First-principles data

crystal, space group, case, theory, remark, calculated band gap [eV], experiment
CsRbTe2, Pmc21, -1% biaxial strain in the (001) plane, DD-r2SCANH, -, 2.30, -
Y5SbP4, "Immm, no. 71", -, HSE, -, 0.00, -
Co2AlSi2, "P-3m1, no. 164", under biaxial strain of +0.75% in the (10-10) plane, PBEsol+DMFT, -, 0.00, -
Sb4S5, "P2_1, no. 4", at 2 gigapascals, HSE06+D3(BJ), -, 1.66, -
Hf3Mo, Immm, -, r²SCAN, -, 0.00, -
TiP4, "C2/m, no. 12", -, rSCAN, -, 0.00, -
Pb5Se4Te, R3m, -, r2SCANh+SOC, -, 1.14, -
CoB2, "P6_3/mmc, no. 194", -, HSEsol, -, 0.00, -
RbIF2, "P6_3/mmc, no. 194", -, DD-r2SCANH+SOC, -, 5.53, -
wurtzstannite Cu2ZnSnS4, -, -, r2SCAN0, -, 2.34, -
Ti3Ru2Ga, P4/mmm, on the lattice of Ti3Fe2Ga, AM05, -, 0.00, -
In2AlN2P, "P3m1, no. 156", -, GGA-PBEsol, -, 0.00, -
RhNiCu2, Pmm2, -, optPBE-vdW, -, 0.00, -
V2O5, "P-1, no. 2", uniaxial [100] strain of +1%, HSE06+D3(BJ), -, 3.58, unstrained V2O5 (Pmmn): band gap 2.2 eV
SnB2TiO6, R-3, -0.8% biaxial strain in the (11-20) plane, HSE, -, 3.09, -
Au2Pd, "I4/mmm, no. 139", -, HSE, -, 0.00, -
Cu2ZnSnSe4, I-42m, -1.6% uniaxial strain along [110], HISS, -, 1.20, unstrained Cu2ZnSnSe4 (I-4): band gap 1.04 eV
KNa2H3, Immm, -, HISS, -, 4.47, -
Cs3Ta2BiO9, "P-3m1, no. 164", -, HSE12, -, 2.33, -
SrMgAu2Ga2, "P-3m1, no. 164", -, GGA-PBEsol, -, 0.00, -
BaBe2As2, I4/mmm, -, r²SCAN, -, 0.41, -
B3AlPSb3, "R3m, no. 160", -, r2SCAN+D3(BJ)-ATM, -, 0.00, -
MgCd5Te6, "C222, no. 21", +3% shear deformation between [010] and [001], HSE, -, 1.70, -
AgInTe2, "I-42d, no. 122", uniaxial [110] strain of +2.25%, DD-RSH-CAM, -, 1.06, unstrained AgInTe2 (I-42d): band gap 1.0 eV
BeCu2GeTe4, "I-42m, no. 121", -, HSE, doubtful, 0.41, -
Mg2Zn3Se3Te2, "Cm, no. 8", -, DD-RSH-CAM+SOC, -, 2.55, -
Pb3ZnS2Se2, "R3m, no. 160", -, r2SCAN+SOC, -, 0.59, -
VH4O2BrCl, "Cm, no. 8", -, LDA+U, not the ground state, 1.99, -
Pb2CdI6, "P-31m, no. 162", -, DSH, -, 3.79, -
YNbO4, "P2/c, no. 13", at the lattice parameters of InNbO4, GW (G₀W₀@r2SCAN), -, 5.31, "unstrained YNbO4 (monoclinic fergusonite, C2/c): band gap 4.56 eV (powder, 300 K, diffuse reflectance)"
Ga3AlAs2N2, "Cmm2, no. 35", -, HISS, -, 0.00, -
Hf4N, "Pm-3m, no. 221", uniaxial [001] strain of -0.75%, GGA-PBEsol, -, 0.00, -